{"formula": "indium(II) telluride", "case": "two-dimensional crystal, biaxial strain ε_∥ = +1%", "xc": "hybrid DFT (HSE06)", "calculated smallest direct gap [eV]": 1.861}
{"formula": "cinnabar-type mercuric selenide", "case": "(101̄0) biaxial strain, ε = +4.5%", "xc": "r²SCAN+D3(BJ)", "calculated smallest direct gap [eV]": 1.206, "experiment": "unstrained HgSe (F-43m): band gap = 0.0 eV (zero-gap material)"}
{"formula": "geikielite (magnesium metatitanate)", "sg": "R3̄, rhombohedral", "xc": "DFT (PBEsol)", "calculated smallest direct gap [eV]": 3.583, "experiment": "band gap = 3.7 eV (geikielite)"}
{"formula": "marcasite-type ruthenium diantimonide", "sg": "Pnnm, orthorhombic", "case": "(001) biaxial strain, ε = +2%", "xc": "WC", "remark": "doubtful: the gap is so narrow that the bands may be crossed or inverted", "calculated smallest direct gap [eV]": 0.490, "experiment": "unstrained RuSb2 (orthorhombic marcasite-type, Pnnm): smallest direct gap = 0.79 eV (single crystal, along c, infrared reflectivity)"}
{"formula": "HfGeSi2O8", "sg": "I-4m2", "case": "on the lattice of HfSnSi2O8", "xc": "DFT (PBE)", "calculated smallest direct gap [eV]": 0.844}
{"formula": "Mo₂SeS₃", "case": "two-dimensional crystal", "xc": "DFT (PBEsol)", "calculated smallest direct gap [eV]": 1.730}
{"formula": "ellisite (Tl₃AsS₃)", "xc": "DFT (r2SCAN)", "calculated smallest direct gap [eV]": 1.401}
{"formula": "SnIBr", "sg": "P4/nmm", "xc": "PBE0", "calculated smallest direct gap [eV]": 3.032}
{"formula": "Pb₂MgSSe₂", "sg": "Immm, orthorhombic", "xc": "DFT (PBE)", "calculated smallest direct gap [eV]": 1.090}
{"formula": "Pb2HfTiO6", "sg": "P4/mmm", "xc": "DFT (PBE)", "calculated smallest direct gap [eV]": 1.681}
{"formula": "HfPtS4", "sg": "P2/m", "case": "+0.75% biaxial strain in the (100) plane", "xc": "HSE06@PBE", "calculated smallest direct gap [eV]": 1.908}
{"formula": "MgCdZn₂O₄", "sg": "P3m1, trigonal", "case": "(0001) biaxial strain, ε_∥ = +2.25%, ε_⊥ = 0", "xc": "PBE0@PBE", "calculated smallest direct gap [eV]": 2.191}
{"formula": "Pb₂SnGeS₄", "case": "two-dimensional crystal", "xc": "GLLB-SC", "calculated smallest direct gap [eV]": 1.848}
{"formula": "trilithium bismuthide", "sg": "P6₃/mmc, hexagonal", "case": "+1.6% strain applied along the [112̄0] axis", "xc": "WC", "calculated smallest direct gap [eV]": 0.826}
{"formula": "TiWO₅", "sg": "I4mm, tetragonal", "case": "lattice fixed to that of SnWO₅", "xc": "DFT (r2SCAN)", "calculated smallest direct gap [eV]": 1.020}
{"formula": "GaSc₅N₆", "sg": "P6̄m2, hexagonal", "xc": "DFT (PBEsol)", "calculated smallest direct gap [eV]": 1.510}
{"formula": "MgAg2SnS4", "sg": "I-4", "xc": "DFT (r2SCAN)", "calculated smallest direct gap [eV]": 1.150}
{"formula": "anatase-type ZrO2", "sg": "I41/amd", "case": "+3% biaxial strain in the (001) plane", "xc": "DFT (PBE)", "calculated smallest direct gap [eV]": 3.847, "experiment": "unstrained ZrO2 (monoclinic, P21/c): smallest direct gap = 5.3 eV (electron energy loss spectroscopy)"}
{"formula": "CuAg₃Cl₄", "sg": "P4̄3m, cubic", "xc": "B3LYP", "calculated smallest direct gap [eV]": 2.041}
{"formula": "gallium(III) phosphide", "sg": "R3̄m, rhombohedral", "case": "(101̄0) biaxial strain, ε = -2.4%", "xc": "HSE06@PBE", "calculated smallest direct gap [eV]": 1.647, "experiment": "unstrained GaP (F-43m): smallest direct gap = 2.74 eV (gap at the Γ point)"}
{"formula": "Al₂BN₃", "sg": "P3m1, trigonal", "case": "under 8 GPa pressure", "xc": "HSE06@PBE", "calculated smallest direct gap [eV]": 6.267}
{"formula": "HfZrGe2O8", "sg": "I-4", "case": "-2.25% biaxial strain in the (001) plane", "xc": "HSE06@PBE", "calculated smallest direct gap [eV]": 6.195}
{"formula": "TiSnS₄", "case": "two-dimensional crystal, biaxial strain ε_∥ = +1.2%", "xc": "HSEsol", "calculated smallest direct gap [eV]": 1.504}
{"formula": "CaZnF4", "sg": "P4/mmm", "xc": "WC", "calculated smallest direct gap [eV]": 4.245}